Computed values

Crystal  Space group  Case  measured  Method  Remark  Result
V-Cr compound VCr5  Cmmm  -  -  r2SCAN-L  doubtful: it includes the strain energy of another functional's geometry  formation energy per atom 0.02 eV/atom
silver zinc fluoride (Ag3Zn2F7)  I4/mmm  under 16 GPa pressure  -  DFT-PBEsol  -  strong optical absorption onset E_onset at 10 μm⁻¹ 3.940 eV; reflectivity at 589 nm 9.881 %; refractive index at a wavelength of 589 nm 1.914; imaginary refractive index (589 nm) 0.063; refractive index at a wavelength of 193 nm 1.758; imaginary refractive index (193 nm) 0.388
Hg4SSe2Te  R3m  -1.5% equibiaxial strain in (10-10)  -  N12  -  calculated electronic band gap 0.00 eV
BaSr2Ag4  Immm  -  -  DFT (LDA)  doubtful: it includes the strain energy of another functional's geometry  formation energy per atom -0.24 eV/atom
Lu-Co-In compound LuCo2In  Pmma  -  -  DFT-r2SCAN  -  density ρ 9.705 g/cm^3; average nearest-neighbor distance 2.569 Å; cell parameter a 4.918 Å; b 3.974 Å; c lattice constant 7.137 Å; mean Lu-site bond distance (CN = 13) 3.079 Å
NaLiRaSnS4  I-4  -  -  PET-MAD-S 1.6 (machine-learned potential)  -  lowest Γ-point phonon frequency excluding acoustic modes (imaginary reported as negative) 65.38 1/cm
ordered Ba0.25Ca0.75O  Cmmm  under 1.5 GPa pressure  -  DFT-HSE06  -  calculated lowest direct bandgap 4.357 eV
Cs3RuO4  I4/mmm  -  -  PET-OMat-S (machine-learned potential)  -  average volume per atom 24.0 Å³/atom
cobalt nitride (Co3N)  P6322  -0.8% equibiaxial strain in (10-10)  -  DFT-PBEsol  -  density of states within about 0.2 eV of the Fermi energy 1.201 states/eV per atom; spin polarization near EF -41.43 %; maximum local spin moment 0.832 Bohr magnetons; total energy per atom referenced to zero strain 1.403 meV per atom; mean in-plane normal stress in the tension-positive convention -3.131 GPa
Fe-Pt-Ni compound Fe2Pt3Ni2  C2/m  -  -  EAM (force field)  -  average volume per atom 12.3 Å³/atom
Cu2NiSn  P4/mmm  -4.5% uniaxial strain along [110], other dimensions held  -  DFT-HSE06  without LO-TO splitting  ω_max(Γ) 267 1/cm
cubic antiperovskite Ca3GeO  Pm-3m  +3% equibiaxial strain in (001)  Ca3GeO (Imma): optical gap 0.8 eV (from a Tauc plot for a direct gap, at room temperature, by diffuse reflectance, on a pressed powder)  HSE12s  -  calculated electronic band gap 0.24 eV
ZnGa2S2TeSe  P1  -  -  DD-RSH-CAM  -  calculated electronic band gap 2.69 eV
ReVS2Se2  P-6m2  fixed ZrVS2Se2 cell  -  DFT-HSE06  -  net spin moment 0.32 μ_B/atom
Pd-Ni-Pt compound Pd4Ni4Pt  I4/mmm  -  -  HSE12s  doubtful: the cells may be in different spin or electronic states, so their differences needn't come from the stated change  density of states within about 0.2 eV of the Fermi energy 0.427 states/eV per atom; spin polarization near EF -48.79 %; maximum local spin moment 1.474 Bohr magnetons
titanium indium telluride (Ti2InTe4)  P2/m  -  -  DFT-PBEsol  doubtful  density of states within about 0.2 eV of the Fermi energy 0.654 states/eV per atom